Computed values

1. orthorhombic MgThSe3 in Cmcm: r2SCAN meta-GGA volume 24.5 Å³/atom
2. rhombohedral Cu2Ag2Sn in R-3m: vdW-DF-cx volume 15.8 Å³/atom
3. orthorhombic CuGe2P3 in Imm2: HSE06 hybrid DFT volume 19.2 Å³/atom
4. monoclinic KNi2CoO6 in C2/c: r2SCAN+U volume 12.8 Å³/atom
5. tetragonal Sc6ZrN7 in I4/mmm: r2SCAN meta-GGA volume 11.5 Å³/atom
6. tetragonal La5Ru4P4O6 in I4/mmm: r2SCAN meta-GGA volume 17.6 Å³/atom
7. rock salt indium monoselenide in Fm-3m: r2SCAN meta-GGA volume 25.2 Å³/atom
8. rhombohedral Sr8MnGe in R3m: r2SCAN meta-GGA volume 48.7 Å³/atom
9. cubic Mg6GeSe2S6 in Fm-3m: HSE06 hybrid DFT volume 19.4 Å³/atom
10. RbNaAl2Te4 in P4/mcc: r2SCAN+rVV10 volume 31.1 Å³/atom
11. Zr4O5N2 in P1: r2SCAN meta-GGA volume 12.2 Å³/atom
12. triclinic Cs(OF2)(PF6) in P-1: r2SCAN+rVV10 volume 14.9 Å³/atom
13. NaLi11Ag6BiSb5 in Pmm2: r2SCAN meta-GGA volume 18.7 Å³/atom
14. tetragonal NaIn4Se5 in I4/m: r2SCAN meta-GGA volume 24.4 Å³/atom
15. orthorhombic scandium aluminate in Cmc21: r2SCAN meta-GGA volume 11.9 Å³/atom [observed: ScAlO3 (Pnma): volume 9.30 Å³/atom (293 K, diffraction)]
16. monoclinic Zn2Pt2SnO8 in C2/m: r2SCAN meta-GGA volume 11.8 Å³/atom